At the PET-OMat-S (machine-learned potential) level, Mn10FeNiCo8 (I4/mmm, no. 139) shows a volume of 12 Å³ per atom.
According to DD-RSH-CAM, N_O (site 1 of 3) in PbSnO3 (C2/c, no. 15) (sublattice concentration 1/24) (remark: doubtful) has a calculated largest energy gap near the Fermi level of 2.384 eV. Experiment gives undoped PbSnO3 (Fd-3m) a band gap of 2.8 eV (powder, UV-vis diffuse reflectance).